First-principles data

According to HSE06, BeGa2O4 (space group Fd-3m) has a calculated min. direct gap of 5.92 eV.

At the HSE06 level, tetragonal Pa2CdAs4 (space group I-42d) shows a calculated min. direct gap of 0.84 eV.

At the HSE06 level, NaCl-type CuBr shows a calculated min. direct gap of 3.71 eV. In experiments on CuBr (cubic, F-43m), the band gap is 2.94 eV (293 K).

According to HSE06, monoclinic KCu3S2 (space group C2/m) has a calculated min. direct gap of 1.64 eV. When it is measured, the band gap is 1.46 eV (powder, UV-vis absorption).

According to r2SCAN, monoclinic Tl3Bi2Mn2Cl13 (space group Cm) has a calculated min. direct gap of 2.12 eV.

According to r²SCAN+U, monoclinic NiMnF4 (space group C2/m) has a calculated min. direct gap of 2.93 eV.

At the HSE06 level, monoclinic Cd3ZnTe2Se2 (space group Pc) shows a calculated min. direct gap of 1.65 eV.

According to HSE06, Ba2YbNbO6 (space group Fm-3m) has a calculated min. direct gap of 4.51 eV.

According to HSE06, NaAg2BiF6 (space group P21/c) has a calculated min. direct gap of 5.17 eV.

At the r²SCAN+U level, RbVF3 (space group P63/mmc) shows a calculated min. direct gap of 3.07 eV.

According to r²SCAN+U+rVV10, triclinic RbMn2O3(OH) (space group P-1) has a calculated min. direct gap of 1.87 eV.

At the r²SCAN+U level, Mn3Fe2F12 (space group P2/c) shows a calculated min. direct gap of 1.86 eV.

At the HSE06 level, monoclinic NiPS (space group P21/c) shows a calculated min. direct gap of 1.64 eV.

According to PBE, rhombohedral NaYS2 (space group R-3m) has a calculated min. direct gap of 3.11 eV.

According to HSE06, Cs3VF6 (space group I4/m) has a calculated min. direct gap of 3.57 eV.

At the HSE06 level, orthorhombic GeSe (space group Cmcm) shows a calculated min. direct gap of 1.13 eV. Measurements on GeSe (Pnma) find a smallest direct gap of 1.15 eV (single crystal, room-temperature absorption).